First-principles data

At the DFT-r2SCAN level, Cd2In37Rh5 in P422 shows a cell volume per atom of 25 Å³/atom.
At the r2SCAN+rVV10 level, PRb in P2_12_12_1 shows a cell volume per atom of 30 Å³/atom.
At the DFT-r2SCAN level, Ga2Lu in P6/mmm shows a cell volume per atom of 20 Å³/atom.
According to vdW-DF-cx, rock-salt AgBr has a cell volume per atom of 23 Å³/atom. As measured, AgBr (Fm-3m) has a volume of 24.07 Å³/atom (diffraction).